Simulation summary

Task: estimate the MACE-MPA-0 (machine-learned potential) result for PbMgSSe [Amm2] (remark: doubtful: it includes the strain energy of another functional's geometry).
Answer: E_f -0.66 eV/atom

Task: estimate the PBEsol+D3(BJ) result for a 2D sheet of Bi2S3 (biaxially strained in plane by +2%).
Answer: calculated minimum direct band gap 1.457 eV

Task: estimate the PBEsol result for TaNbN2 [P-6m2] (at 12 GPa).
Answer: volume per atom 10.1 Å3/atom

Q: What does TPSS give for ZrTe2 [P-3m1] (biaxial ε∥ = +1%, (0001) plane)?
A: The D(E) averaged from about 0.2 eV below to about 0.2 eV above EF is 0.310 states/eV per atom and the average Fermi velocity is 5.189 10⁵ m/s.

Task: estimate the SevenNet-l3i5 (machine-learned potential) result for TaMo5 [P2/m] ([010] axis strained uniaxially by +1.5%).
Answer: ΔE vs. the undeformed cell 1.565 meV per atom and σ (uniaxial, tension positive) 2.055 GPa

Q: What does PBEsol give for A-type Y2O3 [P-3m1] (+3% biaxial strain in the (11-20) plane)?
A: The lowest optical phonon frequency at Γ (imaginary shown as negative) is 131.2 cm-1 and the one-third of the trace of the high-frequency dielectric tensor is 4.482.
When unstrained Y2O3 (Ia-3) is measured, the electronic permittivity is 3.64.

Q: What does PBE+U give for Fe3CoP4O16 [Pm]?
A: The largest local magnetic moment (spin contribution) is 4.330 μ_B.

Task: estimate the PBE+D3(BJ) result for VPt3Se8 [P-3m1] ([1-100] axis strained uniaxially by +2%).
Answer: lattice parameter a 7.518 angstrom, lattice parameter c 4.990 angstrom, mass density 8.738 g/cm^3, avg. NN distance rNN 2.520 angstrom, shortest Pt–neighbor distance in the first coordination shell 2.507 angstrom and first-shell Pt bond distance (max.) 2.543 angstrom

Q: What does SevenNet-l3i5 (machine-learned potential) give for ordered Sc0.8Ga0.2N [I4/mmm]?
A: The E_f is -1.56 eV/atom.

Task: estimate the PBEsol result for a sheet of HfZrTiSe6.
Answer: electron affinity 5.28 eV

Task: estimate the GW (G0W0@PBE) result for InTe [P-6m2].
Answer: calculated minimum direct band gap 0.704 eV
Experimentally, InTe (I4/mcm) has a band gap of 0.22 eV (polycrystal, optical absorption).

Q: What does LDA give for Ga3PSb2 [Imm2]?
A: The volume per atom is 24.8 Å3/atom.

Q: What does MACE-MPA-0 (machine-learned potential) give for Ni2Al5 [I4/mmm] ([110] axis strained uniaxially by -1.2%)?
A: The ΔE vs. the undeformed cell is 0.994 meV per atom and the σ (uniaxial, tension positive) is -1.899 GPa.

Task: estimate the LAK result for HfN [Fm-3m] (on the lattice of NbN).
Answer: calculated electronic band gap 0.00 eV
Measurements on unstrained HfN (Fm-3m) find a band gap of 0 eV (a metal, no gap).

Q: What does PBEsol give for BaY2Zr [P-6m2] ([1-100] axis strained uniaxially by +1%)?
A: The D(E) averaged from about 0.2 eV below to about 0.2 eV above EF is 1.357 states/eV per atom, the ΔE vs. the undeformed cell is 0.398 meV per atom and the σ (uniaxial, tension positive) is 0.463 GPa.

Task: estimate the vdW-DF-cx result for SnCuO2 [P4mm] (remark: doubtful: it relaxed to a cell whose proportions differ from the given one's by over 8%; without LO-TO splitting).
Answer: highest Γ-point phonon frequency 515 cm-1

Task: estimate the PBE result for Sr2RhO2S2 [I4/mmm].
Answer: volume per atom 18.1 Å3/atom

Q: What does PBEsol give for a 2D sheet of Al2BN3 (biaxially strained in plane by -2%)?
A: The ΔE vs. the undeformed cell is 24.87 meV per atom and the mean normal membrane stress (tension positive) is -5.621 N/m.

Task: estimate the PBEsol result for α-Ge.
Answer: bulk modulus B0 67 GPa
Experiment gives it a bulk modulus of 77 GPa (experimental reference value).

Task: estimate the PBEsol result for MnZn3SeTe3 [Amm2].
Answer: volume per atom 26.8 Å3/atom

Q: What does PBE give for Tl2Li2SnS4 [Ibam]?
A: The calculated electronic band gap is 1.91 eV.

Task: estimate the r2SCAN+rVV10 result for Ti2NbCN2 [Amm2] (biaxial ε∥ = -1%, (100) plane).
Answer: D(E) averaged from about 0.4 eV below to about 0.4 eV above EF 0.359 states/eV per atom

Q: What does PBE give for Ti2HfCN2 [P3m1] (+2% biaxial strain in (0001), no Poisson relaxation)?
A: The avg. NN distance rNN is 2.203 angstrom, the shortest C–neighbor distance in the first coordination shell is 2.208 angstrom and the first-shell C bond distance (max.) is 2.262 angstrom.

Q: What does PBEsol give for Ti3Ni4 [R-3] ([11-20], [1-100] shear strain component = +3.38%)?
A: The calculated electronic band gap is 0.00 eV.

Task: estimate the LDA result for rock-salt ZrC (pressurized to 5 GPa) (remark: without LO-TO splitting).
Answer: highest Γ-point phonon frequency 466 cm-1
Experiment gives ZrC (Fm-3m) at ambient pressure a zone-centre TO phonon of 13 THz, or 434 cm⁻¹ (zone-centre optical mode, TO and LO not distinguished).

Task: estimate the optB88-vdW result for SnAsF [P3m1] (remark: doubtful; without LO-TO splitting).
Answer: highest Γ-point phonon frequency 213 cm-1

Q: What does PBEsol give for hexagonal NiS?
A: The lowest optical phonon frequency at Γ (imaginary shown as negative) is 94.42 cm-1.

Q: What does LDA+SOC give for ZnAl2GeO6 [P-6m2]?
A: The D(E) averaged from about 0.2 eV below to about 0.2 eV above EF is 0.073 states/eV per atom.

Task: estimate the PBEsol result for orthorhombic ZnSiN2.
Answer: calculated electronic band gap 3.40 eV

Q: What does MACE-MPA-0+D3(BJ) (machine-learned potential) give for YAl2Cu3O6 [C2/m]?
A: The volume per atom is 11.6 Å3/atom.

Task: estimate the r2SCAN result for pyrochlore Y2V2O7.
Answer: largest local magnetic moment (spin contribution) 1.030 μ_B

Task: estimate the PBE+U result for Sr2FeF6 [Cmce].
Answer: calculated band gap on the k-point mesh, which may exceed the true gap (0 if below 0.1 eV) 3.86 eV